BaCu3InS4 [No. 40], Cd_{In} defect, 1 out of 4
functional: r2SCAN+SOC
calculated width of the largest electronic gap close to E_F: 1.230 eV
calculated E_LUMO − E_HOMO: 0.000 eV
expt.: undoped BaCu3InS4 (Ama2): band gap 2.02 eV (UV-vis diffuse reflectance)

Se4TeZr [No. 10], vanadium atom occupying a Zr lattice site, 1 out of 4
functional: vdW-DF-cx
calculated width of the largest electronic gap close to E_F: 0.387 eV
calculated E_LUMO − E_HOMO: 0.000 eV